Computed values

## Y3Ru2Au (space group #123), Cu-for-Au substitution (CuAu), 1 out of 4
DFT-r2SCAN results
lattice parameter a: 3.426 Å
lattice parameter c: 10.51 Å
mean distance between the dopant and its 14 nearest neighbours: 3.236 Å
volume change per atom: -0.780 %

## SrPd2Ga (space group #59)
DFT-r2SCAN results
lattice parameter a: 4.333 Å
unit-cell edge length b: 6.870 Å
lattice parameter c: 5.892 Å
ρ_calc: 7.009 g/cm^3
mean nearest-neighbour (NN) spacing: 2.718 Å
average nearest-neighbor distance around Ga (CN = 6): 2.574 Å

## LaSb, (110)-oriented film, thickness ≈ 15 Å
DFT-PBEsol results
lattice parameter a: 3.393 Å
unit-cell edge length b: 5.842 Å
mean nearest-neighbour (NN) spacing: 3.331 Å
thickness d from the bottommost to the topmost atom: 11.88 Å

## Mn2Ga2Se5, freestanding sheet
DFT-r2SCAN results
remark: not the ground state
lattice parameter a: 3.884 Å
thickness d from the bottommost to the topmost atom: 12.78 Å

## ZrTa3Nb4 (space group #123)
DFT-r2SCAN results
lattice parameter a: 4.709 Å
lattice parameter c: 6.693 Å

## PbZnS2 (space group #156)
r2SCAN+D3(BJ) results
lattice parameter a: 3.863 Å
lattice parameter c: 15.21 Å

## CuCNS (space group #186), Bi-for-S substitution (BiS), 1 out of 8
DFT-r2SCAN results
lattice parameter a: 3.860 Å
lattice parameter c: 11.01 Å
mean shortest interatomic distance from the doping site: 2.221 Å
volume change per atom: 4.699 %

## SnGe5Se3Te3 (space group #8)
DFT-r2SCAN results
lattice parameter a: 14.81 Å
unit-cell edge length b: 4.108 Å
lattice parameter c: 12.00 Å
β (conventional cell): 118.4 °

## GeSi12C3 (space group P1)
DFT-r2SCAN results
lattice parameter a: 3.519 Å
unit-cell edge length b: 6.237 Å
lattice parameter c: 12.22 Å

## SrSi7P10 (space group #1)
DFT-r2SCAN results
lattice parameter a: 6.184 Å
unit-cell edge length b: 8.093 Å
lattice parameter c: 8.196 Å
experimental value: a = 6.152, b = 8.042, c = 8.137 Å (single crystal, single-crystal X-ray diffraction, on the paper's own axes)

## LiBa2ReN4 (space group #11), Tc-for-Re substitution (TcRe), 1 out of 4
DFT-HSE06 results
lattice parameter a: 6.516 Å
unit-cell edge length b: 5.974 Å
lattice parameter c: 7.508 Å
mean distance between the dopant and its 4 nearest neighbours: 1.793 Å
volume change per atom: -0.304 %

## K2NiF4-type Ca2SiO4 (space group #139), Pt-for-Ca substitution (PtCa), 1 out of 10
DFT-r2SCAN results
lattice parameter a: 3.550 Å
lattice parameter c: 11.81 Å
mean distance between the dopant and its 9 nearest neighbours: 2.548 Å
volume change per atom: -0.044 %